Computed values

| Compound | Symmetry | System | observed | Functional | Remark | V/N [A^3/atom] |
|---|---|---|---|---|---|---|
| PtTe | R3m | - | PtTe (P63/mmc): volume 19.93 Å³/atom (diffraction) | MACE-MPA-0 (machine-learned potential) | - | 23.4 |
| C3Cd2N6Zn | C2/m | -1% biaxial strain parallel to (010) | - | r2SCAN+D3(BJ)-ATM | - | 12.1 |
| zirconium diantimonide | I4/mcm | - | ZrSb2 (Pnnm): volume 24.13 Å³/atom (diffraction) | HSEsol | - | 23.3 |
| In2N3Sc | P-3m1 | - | - | SOGGA | - | 12.0 |
| InNdOSe2 | P4/nmm | under 4.5 GPa | - | BEEF-vdW | - | 21.5 |
| GeSi2Sn3 | Imm2 | -1% biaxial strain parallel to (001) | - | GFN1-xTB (tight binding) | - | 27.3 |
| BaSrAg2S2Se | Cm | at 1 GPa | - | r²SCAN | - | 26.4 |
| half-Heusler ScPtSb | F-43m | - | - | GGA-PBEsol | - | 21.0 |
| potassium aluminate | P63/mmc | - | KAlO2 (Pbca): volume 14.35 Å³/atom (300 K, diffraction) | r²SCAN | - | 11.1 |
| Cu3Pt | Pm-3m | +1.2% biaxial strain parallel to (001) | - | SevenNet-0 (machine-learned potential) | - | 13.0 |
| GaSiTi | Cmcm | - | - | HSE | - | 14.9 |
| CrRbSe2 | R3m | - | - | HISS | - | 24.7 |
| AcSe2Tl | R-3m | - | - | r²SCAN | - | 34.6 |
| Br6KV | F-43m | - | - | r²SCAN | - | 33.8 |
| C3Ca3Se | P-6m2 | [0001] axis strained uniaxially by -2.25% | - | SevenNet-l3i5 (machine-learned potential) | - | 19.0 |
| Ba2PbS3 | P-3m1 | - | - | r2SCAN+D3(BJ) | - | 30.4 |
| AlCu3S4 | I-42m | - | - | HISS | - | 17.9 |
| GeSi2 | I41/amd | at 1 GPa | - | GGA-PBEsol | - | 20.6 |
| FeGdMnSi2 | I-4m2 | - | - | HSE | doubtful | 17.2 |
| Ga3In2N5 | I-4m2 | - | - | PET-MAD-S 1.6+D3(BJ) (machine-learned potential) | - | 12.8 |
| GeSi7 | P-4m2 | [001] axis strained uniaxially by -3% | - | Tersoff (force field) | - | 20.1 |
| Fr2Na6Te3Se | Fmm2 | - | - | GGA-PBEsol | - | 37.2 |
| AuSn2 | C2/c | - | AuSn2 (Pbca): volume 23.88 Å³/atom (diffraction) | HSE03 | - | 23.8 |
| AuGe2Zr | P4/nmm | - | - | r²SCAN | - | 18.1 |
| Cu2Nb3 | I4/mmm | - | - | HSE12s | - | 15.7 |
| rock-salt indium arsenide | Fm-3m | - | InAs (F-43m): volume 27.79 Å³/atom (diffraction) | GFN1-xTB (tight binding) | - | 19.5 |
| Al4NiPdRu4 | Amm2 | - | - | HSE | - | 13.2 |
| LaS4Tl2Y | P2/m | +2.4% biaxial strain parallel to (001) | - | MS1 | - | 28.9 |
| Ti2AlN | P63/mmc | +1% biaxial strain in the (0001) plane | - | optB86b-vdW | - | 13.2 |
| SrNbNO2 | P4mm | - | - | MACE-MPA-0 (machine-learned potential) | doubtful: it relaxed to a cell whose proportions differ from the given one's by over 8% | 14.1 |
| Al2AsInSb2 | P3m1 | - | - | MACE-MPA-0 (machine-learned potential) | - | 29.6 |
| Cd2MgO3 | Immm | - | - | WC | - | 12.0 |